C5H8N4O3 (P21): theory against experiment

### Volume
| source | value | notes |
|---|---|---|
| r2SCAN+rVV10 | 8.88 Å³/atom | calculated |
| experiment | 9.63 Å³/atom | 295 K, diffraction |